Calculated properties

A neutral Nb-on-Ti antisite in TiTaNb2N4 in P4mm (32-atom cell) was studied in r2SCAN+SOC, where its density of electronic states g(E) within roughly 0.4 eV on either side of the Fermi level equals 0.419 states/eV per atom.
Within DFT-HSE06, Se_S in AgCuHgSiS4 in I-4, #82 (1 in 16) is found to have a calculated widest DOS gap near the Fermi level E_F of 1.377 eV and a calculated gap between the highest occupied and lowest unoccupied levels of 1.377 eV.
the (110) V2In surface in I4/mmm, #139 (6.7 Å film) was studied in optB88-vdW, where its vacuum work function equals 4.6 eV.
Within r2SCAN+D3(BJ), ScAlCl6 in R3, #146 is found to have a unit-cell parameter a of 6.150 Å and a c of 17.41 Å.
the (100) VW4Si3 surface in I4/mcm, #140 (9.6 Å film) was studied in MS-PBEl (remark: doubtful: it includes the strain energy of another functional's geometry), where its specific surface energy equals 3.1 J/m².
Within vdW-DF3-opt1, the (110) Hf3ZnO surface in Cmcm, #63 (9.6 Å film) is found to have a vacuum work function of 3.9 eV.
Within PBEsol+DMFT, the (010) MnIr5 surface in Cmmm, #65 (11.4 Å film) is found to have a maximum PM-phase persistent d-shell moment of 1.866 Bohr magnetons and a max. d-shell μ_inst of 2.650 Bohr magnetons.
Within DFT-r2SCAN, a (100) film of CoCu2Al4 (about 12 Å thick (on the ordered crystal's own axes), with In for the outermost Al) is found to have a vacuum work function of 4.0 eV.
Within MACE-MPA-0 (machine-learned potential), KLuO2 in P63/mmc, #194 is found to have a bulk modulus B of 86 GPa.
Within DFT (LDA), NbVMoSi2 in Cmmm, #65 is found to have a density of electronic states g(E) within roughly 0.4 eV on either side of the Fermi level of 0.748 states/eV per atom.
Within DFT-HSE06, In6Al2P5Sb3 in Pm, #6 is found to have a calculated widest DOS gap near the Fermi level E_F of 0.251 eV and a calculated gap between the highest occupied and lowest unoccupied levels of 0.251 eV.
the (001) TiPdSi surface in Pnma, #62 (14.7 Å film) was studied in DFT-PBEsol, where its vacuum work function equals 4.0 eV.
Within r2SCAN+D3(BJ), a sheet of Hf2ZrSe6 in C2/m (1 layer) is found to have a VBM depth below vacuum of 5.9 eV.
EuZn2SiGe in Cmcm was studied in DFT-r2SCAN, where its net magnetic moment μ equals 1.4 μB per atom.
U2SiGeO8 in I-4 was studied in PBEsol+SOC (remark: doubtful: the moment doesn't fit the electron count, so bands are partly filled on this k-mesh), where its largest single-site spin moment (m_max) equals 1.633 Bohr magnetons and its maximum on-site orbital magnetic moment (absolute value) equals 2.282 Bohr magnetons.
Within SevenNet-0+D3(BJ) (machine-learned potential), BaCaF2 in R-3m, #166 (remark: doubtful: it relaxed to a cell whose proportions differ from the given one's by over 8%) is found to have a mean atomic volume of 26 Å3/atom.
Within DFT-PBEsol, the (010) surface of ScCuSnSe2Te in Cmcm (13.4 Å film) is found to have a density of electronic states g(E) within roughly 0.2 eV on either side of the Fermi level of 0.104 states/eV per atom.
the (110) W8Mo surface in I4/mmm, #139 (13.4 Å film) was studied in EAM (force field), where its specific surface energy equals 2.6 J/m².
Within r2SCAN+D3(BJ), B substituting for Si in SiSSe in C2/m (1 in 12) is found to have a net spin magnetization integrated over the cell of 1 Bohr magnetons and a largest single-site spin moment (m_max) of 0.139 Bohr magnetons.
Pd5SnGe in P4/mmm, #123 was studied in r2SCAN+D3(BJ)-ATM, where its density of electronic states g(E) within roughly 0.4 eV on either side of the Fermi level equals 0.203 states/eV per atom.
YHfCoAs2 in P63mc was studied in r2SCAN+rVV10 (remark: doubtful: it includes the strain energy of another functional's geometry), where its formation enthalpy equals -1.2 eV atom⁻¹.
Within AM05, the (100) LaRhPdSi2 surface in I-4m2, #119 (8.3 Å film) is found to have a density of electronic states g(E) within roughly 0.2 eV on either side of the Fermi level of 0.504 states/eV per atom.
A neutral S vacancy (next to 3 W) in NbW3S4Se4 in P-6m2 (36-atom cell, from the pure elements) was studied in SevenNet-l3i5 (machine-learned potential) (remark: doubtful: it includes the strain energy of another functional's geometry), where its formation energy equals 2.8 eV.
Within DFT-HSE06, CuNbO3 in P-1 is found to have a calculated smallest valence-to-conduction band gap at the same k-point of 2.556 eV. As measured, CuNbO3 (C2/m) has a smallest direct gap of 2.09 eV (powder, diffuse reflectance).